Computed values

PbGe3O8 (space group Cmmm, no. 65) by HSE → theoretical lowest direct band-gap energy E_dir 2.059 eV
Li2MgFeF7 (space group Ima2, no. 46) by PBE+U → mean atomic volume 12.3 Å³ per atom
Rb3Cl2Br (space group P-3m1), on the lattice of Cs3Cl2Br by GW (G0W0 from PBE) → theoretical lowest direct band-gap energy E_dir 6.643 eV
ordered Ba0.5Sr0.5TiO3 (space group P4/mmm, no. 123), +1.5% uniaxial strain along [001] by rigid-ion Morse (force field) → mean atomic volume 12.5 Å³ per atom
BaPbSn2O6 (space group P4/mmm, no. 123), +0.5% uniaxial strain along [001] by r²SCAN (remark: doubtful) → hole eff. mass (directional harmonic avg.) 1.443 m_0
CoNiCu (space group I4mm, no. 107) by PET-OMat-S (machine-learned potential) (remark: without LO-TO splitting) → highest Γ-point phonon frequency 263 cm⁻¹
In2O (space group Pn-3m, no. 224) by r²SCAN → DOS within ~0.2 eV of E_F 0.469 states/eV per atom
Gd2CuO4 (space group I4/mmm, no. 139), -1% uniaxial strain along [001] by PET-OMat-S (machine-learned potential) → mean atomic volume 12.9 Å³ per atom; vs lab value: unstrained Gd2CuO4 (I4/mmm): volume 12.75 Å³/atom (diffraction)